Computed values

Calculations on anti-CdCl2-type dicesium oxide (#166) (+3% (0001) biaxial strain) with GW (G0W0@PBE) yield a theoretical minimum direct band gap of 2.129 eV. Experimentally, unstrained Cs2O (R-3m) has a smallest direct gap of 2.2 eV (powder, 4.2 K, optical absorption).

Calculations on Ca5MgTe5S (Cm) (+1.5% biaxial strain in the (100) plane, other dimensions held) with evGW0@r2SCAN yield a theoretical minimum direct band gap of 3.513 eV.